Simulation summary

Calculations on K2NaCl3 in P-3m1, trigonal with r²SCAN yield a calculated largest spacing between adjacent energy levels near the Fermi level of 5.887 eV and a calculated energy of the lowest unoccupied state relative to the highest occupied state of 5.887 eV. With GGA-PBE, we obtain for a Mg atom occupying a Na lattice site (Mg(Na)) (6-fold site) in Na2FeO4 (sodium ferrate) in Cmcm, orthorhombic (25% Mg) a calculated largest spacing between adjacent energy levels near the Fermi level of 0.474 eV and a calculated energy of the lowest unoccupied state relative to the highest occupied state of 0.000 eV. Calculations on ordered Al0.75Ga0.25N in Pm-3m, cubic with GGA-PBEsol yield a calculated largest spacing between adjacent energy levels near the Fermi level of 1.787 eV and a calculated energy of the lowest unoccupied state relative to the highest occupied state of 1.787 eV. In experiments on Al0.75Ga0.25N (alloy, wurtzite, P63mc), the band gap is 5.25 eV (film, 300 K, deep-UV photoluminescence). Calculations on kesterite CZTS with GGA-PBE yield a calculated largest spacing between adjacent energy levels near the Fermi level of 0.306 eV and a calculated energy of the lowest unoccupied state relative to the highest occupied state of 0.183 eV. Calculations on CdI2-type magnesium bromide (under -0.5% of biaxial strain in the (0001) plane) with r²SCAN+D4 yield a calculated largest spacing between adjacent energy levels near the Fermi level of 5.283 eV and a calculated energy of the lowest unoccupied state relative to the highest occupied state of 5.283 eV. Experimentally, unstrained MgBr2 (P-3m1) has a band gap of 8.2 eV. With GGA-PBE, we obtain for a Sb atom occupying a Se lattice site (Sb(Se)) (site 2 of 2) in ordered SrSe0.5S0.5 in P4/nmm, tetragonal (12.5% Sb) (remark: doubtful: the moment doesn't fit the electron count, so bands are partly filled on this k-mesh) a calculated largest spacing between adjacent energy levels near the Fermi level of 1.172 eV and a calculated energy of the lowest unoccupied state relative to the highest occupied state of 0.000 eV. Calculations on a neutral N vacancy (V(N)) (site 2 of 4) in ordered Sc0.875Al0.125N in C2/m, monoclinic (32-atom cell) with GGA-PBEsol yield a calculated largest spacing between adjacent energy levels near the Fermi level of 0.459 eV and a calculated energy of the lowest unoccupied state relative to the highest occupied state of 0.000 eV. Calculations on the neutral Li interstitial (Li(i)) in wurtzite gallium nitride in P6_3mc, hexagonal (under +2% of biaxial strain in the (0001) plane, 36-atom cell) with GGA-PBEsol yield a calculated largest spacing between adjacent energy levels near the Fermi level of 1.625 eV and a calculated energy of the lowest unoccupied state relative to the highest occupied state of 0.000 eV. Experimentally, undoped GaN (P63mc) has a band gap of 3.39 eV (300 K). Calculations on a Cu atom occupying a Zn lattice site (Cu(Zn)) in rocksalt zinc oxide in Fm-3m, cubic (1 in 16) with LAK yield a calculated largest spacing between adjacent energy levels near the Fermi level of 1.170 eV and a calculated energy of the lowest unoccupied state relative to the highest occupied state of 1.170 eV. As measured, undoped ZnO (P63mc) has a band gap of 3.2 eV (bulk). With PBE0@PBE, we obtain for a Li atom occupying a Na lattice site (Li(Na)) (site 1 of 2) in Na3Ag2Cl5 in C2/m, monoclinic (1 in 9) a calculated largest spacing between adjacent energy levels near the Fermi level of 4.981 eV and a calculated energy of the lowest unoccupied state relative to the highest occupied state of 4.981 eV. With GGA-PBEsol, we obtain for ordered Hf0.5Zr0.5O2 in Pmmn, orthorhombic a calculated largest spacing between adjacent energy levels near the Fermi level of 4.171 eV and a calculated energy of the lowest unoccupied state relative to the highest occupied state of 4.171 eV. Calculations on an I atom occupying a Te lattice site (I(Te)) (site 4 of 4) in Sc4GeTe7 in P-3m1, trigonal (1 in 21) with r²SCAN+rVV10 (remark: doubtful: the moment doesn't fit the electron count, so bands are partly filled on this k-mesh) yield a calculated largest spacing between adjacent energy levels near the Fermi level of 0.593 eV and a calculated energy of the lowest unoccupied state relative to the highest occupied state of 0.000 eV. Calculations on a neutral O vacancy in Cd2ZrO4 in Fd-3m (28-atom cell) with SCAN yield a calculated largest spacing between adjacent energy levels near the Fermi level of 1.893 eV and a calculated energy of the lowest unoccupied state relative to the highest occupied state of 1.893 eV. Calculations on SnGe2Se2Te in P3m1, trigonal with GGA-PBE yield a calculated largest spacing between adjacent energy levels near the Fermi level of 0.412 eV and a calculated energy of the lowest unoccupied state relative to the highest occupied state of 0.412 eV. With r²SCAN+rVV10, we obtain for ordered Ge1.5Si1.5N4 in P-6, hexagonal a calculated largest spacing between adjacent energy levels near the Fermi level of 3.783 eV and a calculated energy of the lowest unoccupied state relative to the highest occupied state of 3.783 eV. Calculations on the neutral Li interstitial (Li(i)) in YScTa2O8 in P2, monoclinic (24-atom cell) with HSE yield a calculated largest spacing between adjacent energy levels near the Fermi level of 5.333 eV, a calculated energy of the lowest unoccupied state relative to the highest occupied state of 0.000 eV, a total spin moment ms of the cell of 0.995 μ_B and a highest spin magnetic moment among all atomic sites of 0.202 μ_B. With HSE, we obtain for a neutral Mo-on-Se antisite in MoSeTe in P-6m2 (24-atom cell) (remark: doubtful) a calculated largest spacing between adjacent energy levels near the Fermi level of 0.632 eV and a total spin moment ms of the cell of 2 μ_B. Calculations on GaVC2 in Cm, monoclinic with AM05 yield a calculated largest spacing between adjacent energy levels near the Fermi level of 0.324 eV and a calculated energy of the lowest unoccupied state relative to the highest occupied state of 0.324 eV. Calculations on an As atom occupying a Ge lattice site (As(Ge)) (site 3 of 5) in ordered Si0.5Ge0.5 in R3m, rhombohedral (1 in 20) with GFN1-xTB (tight binding) yield a calculated largest spacing between adjacent energy levels near the Fermi level of 0.261 eV and a calculated energy of the lowest unoccupied state relative to the highest occupied state of 0.000 eV. Experiment gives Si0.5Ge0.5 (alloy, amorphous) an optical gap of 1.43 eV (film, hydrogenated a-Si,Ge:H, about 50 at.% Ge, magnetron sputtered, Tauc plot). With HSE, we obtain for a Ga atom occupying a Pb lattice site (Ga(Pb)) in PbSbO2Cl in Cmcm, orthorhombic (1 in 6) (remark: doubtful) a calculated largest spacing between adjacent energy levels near the Fermi level of 1.651 eV. With r²SCAN, we obtain for a neutral Ge vacancy (V(Ge)) (site 2 of 2) in HfZrGe2O8 in I-4, tetragonal (24-atom cell) a calculated largest spacing between adjacent energy levels near the Fermi level of 3.140 eV and a calculated energy of the lowest unoccupied state relative to the highest occupied state of 1.091 eV. Calculations on a neutral Mg vacancy (V(Mg)) (site 2 of 3) in MgSnO2 in Pm, monoclinic (24-atom cell) with HSE06@PBE yield a calculated largest spacing between adjacent energy levels near the Fermi level of 1.901 eV and a calculated energy of the lowest unoccupied state relative to the highest occupied state of 1.901 eV. With r²SCAN, we obtain for As substituting for Te in PbCdSTe in R3m (14.3% As) a calculated largest spacing between adjacent energy levels near the Fermi level of 0.467 eV and a calculated energy of the lowest unoccupied state relative to the highest occupied state of 0.000 eV. With HSE06@PBE, we obtain for a Se atom occupying a Te lattice site (Se(Te)) in rocksalt lead telluride in Fm-3m, cubic (1 in 16) a calculated largest spacing between adjacent energy levels near the Fermi level of 0.890 eV and a calculated energy of the lowest unoccupied state relative to the highest occupied state of 0.890 eV. Experimentally, undoped PbTe (rock salt, Fm-3m) has a band gap of 0.32 eV (300 K, earlier experiment).